Within VASP (PBEsol), a crystal of SnO₂ with aluminum doping of 10^15.2 per cm³, thermally annealed at 750 °C following 800 °C growth at anion share 1 under hydrogen at 10^−1 bar (remark: hydrogen from H2 or its compound with the anion, whichever gives it the lower chemical potential) is found to have an E_F (T = 300 K) of 0.265 eV, an acceptor energy level of 0.147 eV and a μ − μ_sat of -0.663 eV.
LiMgF3 (space group R3c) was studied in TASK, where its calculated direct–fundamental bandgap difference (TASK) equals 0.00 eV.
Within r²SCAN, the (211) surface of La2Pd2Cd (space group P4/mbm) is found to have a surface formation energy of 0.95 J m⁻².
TiBH (space group R3̄m, no. 166) was studied in r²SCAN, where its density ρ equals 4.23 g/cm^3, its signed distance to the hull of all other phases (positive above) equals 10 meV per atom, its cohesive energy equals 5.22 eV/atom and its electronic DOS g(E_F) equals 0.18 per eV per atom.
K₂Hg(SeO₃)₂ (space group R3̄m, no. 166) was studied in r²SCAN, where its density ρ equals 4.86 g/cm^3, its signed distance to the hull of all other phases (positive above) equals 12 meV per atom and its cohesive energy equals 3.41 eV/atom.
the Rh overlayer separated from the (110) face of GaP by 1 silicon planes was studied in our DFT code (LDA), where its Φ_Bn equals 1.67 eV, its log10 of the density of states at midgap equals 13.97 per eV and cm² and its interface separation work (W_sep) equals 2.99 J m⁻².
Within VASP (PBEsol with hybrid band edges), GaSe, doped with 10^17 cm⁻³ Cd, grown at 600 °C with anion share 1 is found to have a log₁₀ of the hole density in cm⁻³ of 16.31, a base-10 logarithm of the compensating charge per cubic centimeter of 16.01, a log₁₀(solubility/cm⁻³) of 16.54 and a μ − μ_sat of 0.156 eV.
a (101̄)-oriented TlBiP₂S₆ surface (space group P2₁, no. 4) was studied in r²SCAN+rVV10, where its ionisation potential from a semi-local functional equals 6.03 eV and its electron affinity χ from a semilocal functional equals 3.79 eV.
Within VASP (PBE), Au/Pd(100) grown at +2% strain, 280 K and 0.001 ML s⁻¹ is found to have an intralayer diffusion barrier of 0.644 eV, a downward interlayer diffusion barrier of 0.518 eV, a decimal logarithm of the island density per square centimetre of 12.83, a seed-layer fraction not covered at 1 monolayers of 2.77 % and a proportion of atoms substituted into the seed layer by exchange of 0.0 %.
Within HSE06, PbSbO₂Br (space group I4mm, no. 107) is found to have a calculated direct band gap of 3.00 eV. Measurements on PbSbO2Br (alloy, I4/mmm) find a band gap of 2.67 eV (UV/Vis diffuse reflectance).
HfCuSi₂ (space group P4/nmm, no. 129) was studied in r²SCAN, where its magnetic moment per atom equals 0.00 μB per atom.
Si: silicon with 1 Cu and 2 H added, and 1 Si removed, in charge state −1, structure abd01a was studied in r²SCAN, where its E − E_initial equals 0.04 eV.
Within r²SCAN, MnHfN₂ (space group P2/c, no. 13) is found to have a V/N of 11.5 Å^3/atom.
Ba5LaBi3 (space group Fmmm) was studied in PBE, where its density ρ equals 6.10 g/cm^3, its cohesive energy equals 3.14 eV/atom and its electronic DOS g(E_F) equals 0.82 per eV per atom.
Ce₈B₄C₅N₃ (space group Cm, no. 8) was studied in r²SCAN+rVV10, where its magnetic moment per atom equals 0.00 μB per atom.
ordered K₀.₅Li₀.₅YO₂ (space group P2/m, no. 10) was studied in r²SCAN, where its density ρ equals 4.10 g/cm^3, its signed distance to the hull of all other phases (positive above) equals 52 meV per atom and its cohesive energy equals 5.80 eV/atom.
a (001)-oriented Rh₂GaSi surface (space group P2₁/m, no. 11) was studied in PET-MAD, on a structure that it relaxed and DFT didn't, where its E_ads(COOH) from MLIP relaxation equals -1.07 eV, its E_ads(HCOO) from MLIP relaxation equals -2.33 eV and its MLFF-predicted E_ad of COOH minus that of HCOO on the MLFF-relaxed structure equals 1.26 eV.
Within HSE06, with the vacuum from r²SCAN+rVV10, a (110)-oriented PbTi₂O₆ surface (space group P4₂/mnm, no. 136) is found to have a HSE06 ionisation potential (IP) of 8.30 eV and an EA (HSE06, most stable surface) of 5.75 eV.
Hg₄OF₆ (space group P4̄3m, no. 215) was studied in r²SCAN, where its magnetic moment per atom equals 0.00 μB per atom.
Lu₃Zr₇Pt₆ (space group Amm2, no. 38) was studied in r²SCAN, where its V/N equals 20.4 Å^3/atom.
Within VASP (PBEsol with hybrid band edges), a crystal of SnSe grown at anion share 1 and a temperature of 250 °C, with thallium doping of 10^18.5 per cm³ (remark: an upper limit) is found to have a base-10 logarithm of the compensating charge per cubic centimeter of 12.
Within HSE06, with the vacuum from r²SCAN+rVV10, the (100) surface of Ba2ZnP2 (space group Ibam) is found to have a HSE06 ionisation potential (IP) of 2.79 eV and an EA (HSE06) of 1.57 eV.
The (111) surface of PdInCl7 (space group C222) was studied in r²SCAN+rVV10, where its surface formation energy equals 0.21 J m⁻².
Within a calculation of Eu²⁺'s light (r²SCAN+U ΔSCF and a learned potential's force constants), K2NaAlP2 (space group Ibam) is found to have a spectral width of Eu(II) luminescence at 300 K of 180 meV.